First-principles data

Calculations on intermetallic TlIn (Fd-3m, cubic) with DFT (LDA) yield a volume of 26.2 Å³/atom.
Calculations on Pb2ZrTaO6 (P4/mmm) with MACE-MPA-0 (machine-learned potential) yield a shear modulus (Hill average) of 56.75 GPa, a Young's modulus (Hill average) of 151.5 GPa, an elastic constant C11 of 222.2 GPa, an elastic constant C12 of 130.9 GPa, an elastic constant C13 of 101.7 GPa and an elastic constant C33 of 260.7 GPa.
Calculations on LiCrS2 (lithium chromium sulfide) (C2/m, monoclinic) with DFT-HSE06 yield a calculated band gap of 2.11 eV.
With PET-OMAD-S (machine-learned potential), we obtain for silicon (Si) (1.5 GPa) a volume of 19.7 Å³/atom. Measurements on Si (Fd-3m) at ambient pressure find a volume of 20.02 Å³/atom (diffraction).
Calculations on intermetallic Ag3Cu3Al2 (R-3m, rhombohedral) with EAM (force field) yield an elastic constant C11 of 107.7 GPa, an elastic constant C12 of 89.14 GPa, an elastic constant C13 of 61.70 GPa, an elastic constant C33 of 136.3 GPa and an elastic constant C44 of -15.31 GPa.
Calculations on Al3SbAs2O12 (C2) with SevenNet-l3i5 (machine-learned potential) (remark: without LO-TO splitting) yield a highest zone-center phonon of 952 cm-1.
Calculations on GaAl3As4 (gallium aluminum arsenide) (Pmm2, orthorhombic) with GFN1-xTB (tight binding) yield an elastic Debye temperature of 307.2 K.
Calculations on HgZn2SeTe2 (P3m1, trigonal) ((10-10) plane strained biaxially by +1.5%) with Stillinger-Weber (force field) yield a volume of 28.7 Å³/atom.
Calculations on nickel ditelluride (NiTe2) (P63/mmc, hexagonal) with PBE+D3(BJ) yield a density of states within about 0.2 eV of the Fermi level of 0.511 states/eV per atom.
With r2SCAN+rVV10, we obtain for LiSbO2 (P3m1) (at 4 GPa) a volume of 14.4 Å³/atom.
With DFT-PBE, we obtain for Rh4SiAs (R-3m, rhombohedral) a density of states within about 0.2 eV of the Fermi level of 0.514 states/eV per atom.
With HSE06@PBE, we obtain for MgZn2O3 (P3m1) a calculated smallest direct gap of 2.948 eV. Experiment gives MgZn2O3 (alloy, P63mc) a band gap of 3.99 eV (film, optical transmission).
Calculations on intermetallic MnCoNi6 (P4/mmm, tetragonal) with DFT (LDA) yield a density of states within about 0.2 eV of the Fermi level of 1.215 states/eV per atom, a spin polarisation near the Fermi level of -57.35 % and a largest spin moment on one atom of 3.017 μB.
Calculations on a sheet of GaS with DFT-PBE yield a mean in-plane Young's modulus of the sheet of 78.22 N/m.
With DFT-PBEsol, we obtain for otavite (CdCO3) (R-3c) (+4.5% biaxial strain in the (0001) plane, other dimensions held) a lowest optical phonon at the zone centre (negative if imaginary) of 98.21 cm⁻¹, a mean electronic relative permittivity of 3.457, a long-wavelength refractive index (mean over directions) of 1.859 and a birefringence (extraordinary less ordinary index) of -0.295. As measured, unstrained CdCO3 (calcite type, R-3c) has a refractive index of 1.828 (at 589 nm, in the basal plane).
Calculations on GeSi9 (R3m, rhombohedral) (+1.6% strain applied along the [0001] axis) with DFT-r2SCAN yield a calculated smallest direct gap of 1.847 eV.
With DFT-PBE, we obtain for cubic zirconium dioxide (Fm-3m, cubic) a lowest optical phonon at the zone centre (negative if imaginary) of 220.5 cm⁻¹.
Calculations on CdZn3S2Te2 (Cmm2) with SevenNet-0 (machine-learned potential) yield a formation energy of -0.57 eV/atom.
With SevenNet-0 (machine-learned potential), we obtain for Na2YS2F (Cmmm, orthorhombic) a shear modulus (Hill average) of 21.96 GPa, a Young's modulus (Hill average) of 57.96 GPa, a Poisson's ratio (Hill average) of 0.319, a longitudinal speed of sound in a polycrystal of 5.482 km/s, a transverse speed of sound in a polycrystal of 2.824 km/s and an elastic Debye temperature of 336.5 K.
With SevenNet-l3i5 (machine-learned potential), we obtain for Ta4N5 (tantalum nitride) (I4/m, tetragonal) ((110) plane strained biaxially by +2%) an energy relative to the unstrained cell of 14.39 meV/atom and a mean in-plane stress, positive in tension of 9.966 GPa.
With rev-vdW-DF2, we obtain for CdPbSbCl (P3m1, trigonal) a volume of 30.8 Å³/atom.
Calculations on InB5N5P (P3m1, trigonal) with rev-vdW-DF2 yield a volume of 9.9 Å³/atom.
Calculations on Pb3Cu3Sb2WO14 (P321, trigonal) with CHGNet 0.3.0 (machine-learned potential) (remark: without LO-TO splitting) yield a highest zone-center phonon of 674 cm-1.
With DFT-r2SCAN, we obtain for TaVO5 (tantalum vanadium oxide) (I4mm, tetragonal) a calculated smallest direct gap of 0.385 eV.